Fe<sub>2</sub>O<sub>3</sub> (space group R-3c) by vdW-DF2 → volume 9 Å³/atom; vs experiment: volume 10.06 Å³/atom (diffraction)